Calculated properties

TaN (tantalum nitride) (space group #109) (-1% biaxial strain in the (001) plane) was studied in PBEsol, where its electron band mass equals 0.42 m_0.

Within HSE06, rock-salt YSb (space group Fm-3m) is found to have a calculated bandgap energy of 0.00 eV.

Within LDA, tetragonal lead titanate (space group #99) is found to have a volume of 12.1 Å^3/atom. As measured, PbTiO3 (P4mm) has a volume of 12.68 Å³/atom (298 K, diffraction).

Within PBE, Ba<sub>3</sub>SrSn<sub>2</sub>O<sub>8</sub> (space group #38) (remark: doubtful: it includes the strain energy of another functional's geometry) is found to have an E<sub>f</sub> of -2.32 eV per atom.

Within PET-MAD-S 1.6+D3(BJ) (machine-learned potential), WMoS<sub>2</sub>Se<sub>2</sub> (space group #156) (at 1.5 GPa) is found to have a volume of 18.6 Å^3/atom.

LaRu<sub>3</sub>Si<sub>2</sub> (space group #191) (-1.2% biaxial strain in the (0001) plane) was studied in PBEsol, where its a equals 5.542 Å, its lattice constant c equals 3.637 Å, its calculated density equals 8.554 g/cm^3, its average nearest-neighbor distance ⟨d<sub>NN</sub>⟩ equals 2.552 Å, its minimum first-shell distance around Si equals 2.422 Å and its longest Si–X distance (X = first-shell neighbor) equals 2.422 Å. Measurements on unstrained LaRu3Si2 (P6/mmm) find a = 5.676, c = 3.558 Å (powder XRD at room temperature).

Within PET-OMat-S (machine-learned potential), a sheet of NiO (+1.2% uniaxial strain in its plane, at right angles to a shortest lattice vector) is found to have an elastic strain energy of 1.024 meV per atom and a uniaxial stress (tension positive) of 0.612 N/m.

Ba<sub>2</sub>SnTiO<sub>6</sub> (space group #38) (+1.5% uniaxial strain along [001], other dimensions held) was studied in PBE, where its calculated lowest direct bandgap equals 2.670 eV.

Within LDA (VWN), B27 titanium monosilicide (+1% uniaxial strain along [001]) is found to have a density of states N(E) averaged over approximately E<sub>F</sub> ± 0.2 eV of 0.328 states/eV per atom.

MgBrI (space group #156) was studied in HSE06@PBE, where its calculated lowest direct bandgap equals 4.184 eV.

V<sub>2</sub>Re<sub>3</sub>CoGa<sub>2</sub> (space group #160) was studied in MACE-MPA-0 (machine-learned potential), where its second-order elastic constant C<sub>44</sub> equals 82.12 GPa, its Hill-averaged Poisson ratio equals 0.340, its longitudinal wave velocity of the polycrystalline aggregate equals 5.473 km s⁻¹, its v<sub>t</sub> (polycrystal) equals 2.696 km s⁻¹ and its Debye temperature from elastic constants equals 376.4 K.

Within LDA, Ge<sub>4</sub>SSe<sub>2</sub>Te (space group #6) (remark: doubtful) is found to have an electron band mass of 0.24 m_0.

InGaNAs (space group #156) was studied in revPBE, where its density of states N(E) averaged over approximately E<sub>F</sub> ± 0.2 eV equals 0.297 states/eV per atom.

YAlO3 (space group Pnma) (-1% uniaxial strain along [001]) was studied in PBEsol, where its calculated lowest direct bandgap equals 5.765 eV.

Within r2SCAN, Ruddlesden-Popper Ba2SnO4 (space group I4/mmm) (+1.5% biaxial strain in the (001) plane) is found to have a calculated bandgap energy of 3.21 eV.

Sn<sub>2</sub>GeSiO<sub>8</sub> (space group #44) (-3.6% biaxial strain in the (001) plane, other dimensions held) was studied in rigid-ion Morse (force field), where its elastic strain energy equals 50.28 meV per atom and its average in-plane normal stress (+ tensile, − compressive) equals -23.67 GPa.

Within GFN1-xTB (tight binding), Pb<sub>4</sub>SSe<sub>2</sub>Te (space group #12) is found to have a volume of 26.0 Å^3/atom.

Within PBE, Ni (nickel) (spins alternating (111) planes) is found to have a volume of 10.8 Å^3/atom. When Ni (Fm-3m) is measured, the volume is 10.94 Å³/atom (293 K, diffraction).

Ga2AlAs3 (space group Cm) (-1% uniaxial strain along [100]) was studied in MACE-MPA-0 (machine-learned potential), where its volume equals 23.5 Å^3/atom.

Within PBE+D3(BJ), CdZnBr<sub>2</sub>I<sub>2</sub> (space group #25) is found to have an electron band mass of 0.26 m_0.

SnGeSiN<sub>4</sub> (space group #8) was studied in PET-OMat-S+D3(BJ) (machine-learned potential), where its bulk modulus B equals 220 GPa.

Hf<sub>2</sub>Pb<sub>3</sub>C<sub>3</sub>Sn<sub>2</sub> (space group #160) (on the lattice of Ge2Pb3C3Sn2) was studied in PBEsol, where its density of states N(E) averaged over approximately E<sub>F</sub> ± 0.2 eV equals 0.530 states/eV per atom.

Within PBE+D3(BJ), W<sub>3</sub>MoS<sub>4</sub>Se<sub>4</sub> (space group #156) is found to have a direction-averaged hole mass m<sub>h</sub> (harmonic mean) of 0.826 m_0.

Nb<sub>2</sub>MoSi<sub>6</sub> (space group #71) was studied in PET-OMat-S (machine-learned potential), where its lowest Γ-point phonon frequency excluding acoustic modes (imaginary reported as negative) equals 181.2 cm-1.